Simulation summary

PbCdH4 (P4/mmm) by PBEsol → volume per atom 12.3 Å³/atom
CoAgCu₂ (Pmm2, No. 25), +1.6% axial strain in the [001] direction by AM05 → magnetic moment per atom 0.38 μB/atom
auricupride (AuCu₃) by PBE+D3 → DOS within ~0.2 eV of EF 0.282 states/eV per atom, Fermi-surface average of vF 8.306 10⁵ m/s
MgBe₂As₂ (P3̄m1, No. 164) by HSE06@PBE → computed Eg 0.98 eV
Mg₃GeO₄ (Cm, No. 8) by GLLB-SC → effective mass of electrons 0.56 m_0
1T-CrTe₂ by LDA → magnetic moment per atom 0.76 μB/atom; vs observed: saturation moment per atom = 0.7 μB (magnetisation)
CdSnI₄, ultrathin sheet, with the lattice vectors of PbSnI₄ by HSE06 → valence band maximum below the vacuum level 6.57 eV
Ba₂LaTaO₆ (Pmm2, No. 25) by PBE (remark: doubtful: it includes the strain energy of another functional's geometry) → enthalpy of formation -3.01 eV/atom
tetragonal KHF₂, +1.5% axial strain in the [110] direction by LDA → strain-induced change in total energy 0.555 meV atom⁻¹, uniaxial stress σ (positive in tension) 0.941 GPa
TaS2, sheet by LDA → electron work function 6.07 eV
GeSiO4 (C2221), +2.4% shear strain between [010] and [100] by PBE (remark: doubtful) → minimum first-shell coordination distance d_min of Ge 1.768 Å, longest Ge–X distance (X = first-shell neighbor) 1.771 Å
rhombohedral WS₂ by optB88-vdW → volume per atom 18.4 Å³/atom; vs observed: volume = 17.74 Å³/atom (diffraction)
SiO₂ (P6₂22, No. 180), ε_biax = +2% in the (112̄0) plane, all other strains zero by PBE+D3(BJ) (remark: doubtful) → hole eff. mass (directional harmonic avg.) 2.647 m_0
spinel CdGa2O4 (Fd-3m) by LDA (remark: doubtful: it includes the strain energy of another functional's geometry) → enthalpy of formation -1.88 eV/atom; vs observed: formation enthalpy = -1355 kJ/mol (298 K)
BaSrF4 (R-3m) by HSE06@PBE → computed Eg 8.57 eV
rutile HfO₂ by r²SCAN (remark: doubtful: it includes the strain energy of another functional's geometry) → enthalpy of formation -3.89 eV/atom; vs observed: HfO2 (phase not stated): formation enthalpy = -1094 kJ/mol
BaCaHf2O6 (P4mm), P4mm order with 67% unlike pairs by PBE0 → computed Eg 5.90 eV
SnSiO4 (F-43m), at 5 GPa by PBE+SOC → volume per atom 21.8 Å³/atom
In4Se3S (P3m1) by PET-MAD-S 1.6+D3(BJ) (machine-learned potential) → enthalpy of formation -0.69 eV/atom
Sr₂NiTeO₆ (P4/mbm, No. 127) by r²SCAN (remark: doubtful: it includes the strain energy of another functional's geometry) → E − E(I4/m ordering) 144.1 meV atom⁻¹
Hf2Mo2CN3 (P-6m2) by PBEsol → volume per atom 10.9 Å³/atom
η2-AlCu (C2/m, No. 12) by PBE → volume per atom 14.1 Å³/atom; vs observed: volume = 14.03 Å³/atom (diffraction)
GeSi3O8 (C2), -1.5% uniaxial strain along [010] by PBEsol → effective mass of electrons 0.59 m_0
vacancy-ordered double perovskite Cs₂TeCl₆ (Fm3̄m, No. 225) by PBEsol → volume per atom 31.5 Å³/atom; vs observed: volume = 31.65 Å³/atom (diffraction)
VCoSi (F4̄3m, No. 216), ε_biax = -3% in the (001) plane, all other strains zero by GW (G0W0@PBEsol) → computed Eg 0.74 eV
Ba₂SnTiO₆ (P4/mmm, No. 123), ε_biax = +1.6% in the (001) plane, all other strains zero by r²SCAN → computed Eg^dir 3.126 eV
AuTlTe₂ (I4̄m2, No. 119), -0.75% (001) biaxial strain by r²SCAN → DOS within ~0.2 eV of EF 0.541 states/eV per atom, Fermi-surface average of vF 5.876 10⁵ m/s, strain-induced change in total energy 0.273 meV atom⁻¹, mean in-plane stress (negative in compression) -0.263 GPa
Bi₂Se₃ (Pnma, No. 62), -0.8% (010) biaxial strain by MACE-MPA-0+D3(BJ) (machine-learned potential) → strain-induced change in total energy 0.660 meV atom⁻¹, mean in-plane stress (negative in compression) -0.479 GPa
B2 RuAl, +1% axial strain in the [111] direction by PBE → wavenumber of the lowest-lying optical phonon at the Brillouin zone centre (negative if imaginary) 295.5 1/cm
ordered In₀.₅Ga₀.₅As (P3m1, No. 156) by PBEsol → volume per atom 25.4 Å³/atom
Al₄SbAs₂P (P4̄2m, No. 111) by PBE → transverse elastic wave velocity in the polycrystal 3.292 km s⁻¹, elastic Debye temperature θD 375.4 K
W3Al (Pm-3n) by PBEsol → calculated density 15.80 g/cm^3, mean nearest-neighbor separation 2.550 Å, lattice parameter a 4.954 Å, average distance from the W site to its 14 nearest neighbors 2.879 Å